Calculated properties

Calculations on Cs3LiAg2Te3 (Cmcm) with r2SCAN+rVV10 (remark: without LO-TO splitting) yield a highest-frequency Γ mode without LO–TO splitting of 339 cm^-1.
With r2SCAN+rVV10, we obtain for Rb4K6Tl5Cl15 (No. 123) (remark: without LO-TO splitting) a highest-frequency Γ mode without LO–TO splitting of 201 cm^-1.
With r2SCAN+rVV10, we obtain for KBF4 (No. 141) (remark: without LO-TO splitting) a highest-frequency Γ mode without LO–TO splitting of 1077 cm^-1.
Calculations on LiBe2GaS4 (I-42m) with DFT (r2SCAN) (remark: without LO-TO splitting) yield a highest-frequency Γ mode without LO–TO splitting of 564 cm^-1.
Calculations on KCuS (No. 62) with r2SCAN+rVV10 (remark: without LO-TO splitting) yield a highest-frequency Γ mode without LO–TO splitting of 425 cm^-1.
Calculations on NbP5O15 (C2) with DFT (r2SCAN) (remark: without LO-TO splitting) yield a highest-frequency Γ mode without LO–TO splitting of 1361 cm^-1.
Calculations on Ga2SiO5 (No. 11) with DFT (r2SCAN) (remark: without LO-TO splitting) yield a highest-frequency Γ mode without LO–TO splitting of 1141 cm^-1.
With DFT (r2SCAN), we obtain for Ba3W2O9 (No. 166) (remark: without LO-TO splitting) a highest-frequency Γ mode without LO–TO splitting of 868 cm^-1.
Calculations on magnesite (MgCO3) with hybrid DFT (HSE06) (remark: without LO-TO splitting) yield a highest-frequency Γ mode without LO–TO splitting of 1497 cm^-1. In experiments on it, the highest zone-centre phonon is 1446 cm⁻¹ (single crystal, Raman).
Calculations on Li2BiInS4 (C2/c) with DFT (r2SCAN) (remark: without LO-TO splitting) yield a highest-frequency Γ mode without LO–TO splitting of 327 cm^-1.
Calculations on marcasite-type FeP2 (Pnnm) with DFT (r2SCAN) (remark: without LO-TO splitting) yield a highest-frequency Γ mode without LO–TO splitting of 497 cm^-1.
With DFT (r2SCAN), we obtain for alpha-Na2S2 (No. 189) (remark: without LO-TO splitting) a highest-frequency Γ mode without LO–TO splitting of 478 cm^-1. In the lab, Na2S2 (P63/mmc) shows a highest zone-centre phonon of 450 cm⁻¹ (powder, Raman).
Calculations on orthorhombic perovskite NdScO3 with DFT (r2SCAN) (remark: without LO-TO splitting) yield a highest-frequency Γ mode without LO–TO splitting of 669 cm^-1. As measured, it has a highest zone-centre phonon of 667 cm⁻¹ (295 K, polarized Raman).
Calculations on NaNO3 (No. 160) with DFT (r2SCAN) (remark: without LO-TO splitting) yield a highest-frequency Γ mode without LO–TO splitting of 1383 cm^-1. In the lab, NaNO3 (R-3c) shows a highest zone-centre phonon of 1384 cm⁻¹ (powder, film, micro-Raman).
With DFT (r2SCAN), we obtain for HoCu3Cl6 (R3) (remark: without LO-TO splitting) a highest-frequency Γ mode without LO–TO splitting of 324 cm^-1.
Calculations on Rb2Zn3Te4 (No. 21) with r2SCAN+rVV10 (remark: without LO-TO splitting) yield a highest-frequency Γ mode without LO–TO splitting of 193 cm^-1.
With DFT (r2SCAN), we obtain for ZnSeS2 (No. 40) (remark: without LO-TO splitting) a highest-frequency Γ mode without LO–TO splitting of 369 cm^-1.
With DFT (r2SCAN), we obtain for KLi2PS4 (I-42m) (remark: without LO-TO splitting) a highest-frequency Γ mode without LO–TO splitting of 540 cm^-1.
With DFT (r2SCAN), we obtain for Cs2ZrSCl4 (P4/mmm) (remark: without LO-TO splitting) a highest-frequency Γ mode without LO–TO splitting of 281 cm^-1.
Calculations on LiAuS2 (C2/m) with DFT (r2SCAN) (remark: without LO-TO splitting) yield a highest-frequency Γ mode without LO–TO splitting of 359 cm^-1.
With DFT (r2SCAN), we obtain for RbKSiF6 (No. 216) (remark: without LO-TO splitting) a highest-frequency Γ mode without LO–TO splitting of 728 cm^-1.
With r2SCAN+rVV10, we obtain for KBrF4 (No. 140) (remark: without LO-TO splitting) a highest-frequency Γ mode without LO–TO splitting of 518 cm^-1. Experiment gives it a highest zone-centre phonon of 530 cm⁻¹ (Raman spectroscopy).
With DFT (r2SCAN), we obtain for layered α-LiAlO2 (remark: without LO-TO splitting) a highest-frequency Γ mode without LO–TO splitting of 733 cm^-1.
Calculations on LiMoS2 (P-1) with r2SCAN+rVV10 (remark: without LO-TO splitting) yield a highest-frequency Γ mode without LO–TO splitting of 428 cm^-1.